Y2Ga2AlInN6 [P1], +1.5% uniaxial strain along [001] by LDA => unit-cell parameter a 5.209 Å, b-axis length 5.913 Å, unit-cell edge length c 6.023 Å, D_calc 5.630 g/cm^3, average nearest-neighbor distance 1.977 Å, min. Y–1NN distance 2.214 Å
HfZr3Si4 [Pmmm] by PET-OMAD-S (machine-learned potential) => formation enthalpy -0.61 eV/atom
Na3PS4 [P-42_1c], at a pressure of 3 GPa by LDA => volume change -7.681 %
Ga2AlP3 [P3m1], +1% biaxial strain in the (11-20) plane by PBE+D3(BJ)+SOC => calculated Eg (direct) 1.649 eV
Ca2GaTaN4 [P4mm] by PBEsol => D_calc 5.753 g/cm^3, average nearest-neighbor distance 2.024 Å, unit-cell parameter a 3.796 Å, unit-cell edge length c 7.749 Å, average first-shell bond length around the Ca site 2.557 Å
MgScGaSnN4 [Pm] by PBEsol => cell volume per atom 13.3 Å3/atom
HgAlInTe2Se2 [C2] by PBE => hole conductivity effective mass (directional harmonic mean) 0.231 m_0
HfZrN2 [P-6m2], +3.6% uniaxial strain along [0001], other dimensions held by PBE => electronic DOS in a window of about ±0.2 eV centered on the Fermi energy 0.329 states/eV per atom, elastic strain energy 24.08 meV per atom, σ (uniaxial, tension positive) 17.55 GPa
SrAl2SnO6 [R32] by PBE => me* 0.25 m_0
NbW2MoSe8 [P-6m2] by r2SCAN+rVV10 => cell volume per atom 21.0 Å3/atom
InBNP [P3m1] by PBE => single-crystal elastic constant C44 48.20 GPa, ν (Hill average) 0.254, longitudinal wave speed cL in a polycrystal 6.672 km s⁻¹, polycrystalline transverse sound velocity 3.833 km s⁻¹, elastic-constant Debye temperature TD 524.3 K
InGaN2 [P3m1] by PBEsol => calculated electronic band gap 0.33 eV; vs experimental value: In0.5Ga0.5N (alloy, wurtzite, P63mc): band gap = 1.75 eV (film, 295 K, optical absorption)
Ba2RuSnO6 [P4/mmm] by PBE => electronic DOS in a window of about ±0.2 eV centered on the Fermi energy 0.307 states/eV per atom, electron spin polarization in an energy window around EF -61.57 %, maximum local spin moment 1.498 μB
NaIn5S8 [F-43m] by PBE => ν (Hill average) 0.383
BaMnAu2 [P4/mmm], ε_biax = +1% in the (110) plane, all other strains zero by SevenNet-0 (machine-learned potential) => elastic strain energy 1.791 meV per atom, average in-plane stress (σxx + σyy)/2 (tensile > 0) 1.136 GPa
Sn2Ge2S7Se [P3m1], at a pressure of 2 GPa by PET-OMAD-S+D3(BJ) (machine-learned potential) => cell volume per atom 19.0 Å3/atom
hexagonal CdS by PBE+D3(BJ) => calculated Eg (direct) 1.170 eV; vs experimental value: band gap = 2.41 eV (wurtzite, 300 K)
CaCuSnO4 [I4mm] by MACE-MPA-0 (machine-learned potential) => cell volume per atom 12.2 Å3/atom
ZrGe2 [Cmcm], +2.4% uniaxial strain along [100] by PBEsol => unit-cell parameter a 3.883 Å, b-axis length 14.78 Å, unit-cell edge length c 3.743 Å, D_calc 7.310 g/cm^3, average nearest-neighbor distance 2.688 Å, min. Zr–1NN distance 2.771 Å; vs experimental value: ZrGe2 (Cmcm): a = 3.789, b = 14.975, c = 3.761 Å (diffraction, on the paper's own axes)
NaAsF6 [R-3] by PBE => unit-cell edge length c 14.32 Å, D_calc 2.899 g/cm^3, average nearest-neighbor distance 1.845 Å; vs experimental value: a = 5.336, c = 13.979 Å (powder XRD)
zincblende AlN by PBE => calculated electronic band gap 3.31 eV; vs experimental value: band gap = 5.34 eV (zinc blende, indirect)
VSe2, two-dimensional structure, +0.5% in-plane biaxial strain by PBEsol (remark: not the ground state) => average nearest-neighbor distance 2.465 Å, separation of the outermost nuclei along the surface normal 3.155 Å, min. V–1NN distance 2.465 Å, longest V bond length in the first coordination shell 2.465 Å
HfSi3N4 [P4/mmm] by PBEsol => cell volume per atom 12.0 Å3/atom
SnSi7C8 [P3m1], +1.2% equibiaxial strain in (0001) by r2SCAN+SOC => me* 0.39 m_0
Ga2AlAs3 [P3m1], +2.4% biaxial strain in the (0001) plane by PBEsol => unit-cell parameter a 4.119 Å, unit-cell edge length c 9.732 Å, D_calc 4.542 g/cm^3, average nearest-neighbor distance 2.467 Å, min. Ga–1NN distance 2.464 Å, longest Ga bond length in the first coordination shell 2.505 Å
LaAlO3 [Imma] by GW (G0W0@PBEsol) => calculated Eg (direct) 5.242 eV; vs experimental value: LaAlO3 (R-3c): band gap = 5.6 eV (single crystal, optical measurement)
YCd2InO5 [P6_3/mmc] by r2SCAN => me* 0.26 m_0
K2ClBr [R-3m] by PET-OMat-S+D3(BJ) (machine-learned potential) (remark: without LO-TO splitting) => top zone-centre optical mode 152 1/cm
WMo5N6 [P-3m1] by PET-OMAD-S (machine-learned potential) (remark: without LO-TO splitting) => top zone-centre optical mode 631 1/cm
WMoO6 [P2_1/m], at a pressure of 4 GPa by PBE => volume change -3.652 %
Ir4Cd [R-3m], -1.5% equibiaxial strain in (0001) by vdW-DF => cell volume per atom 15.6 Å3/atom
HfZrSi2O8 [C222] by PBE => unit-cell parameter a 5.307 Å, b-axis length 9.904 Å, unit-cell edge length c 5.307 Å, D_calc 5.404 g/cm^3, average nearest-neighbor distance 1.844 Å, min. Zr–1NN distance 2.015 Å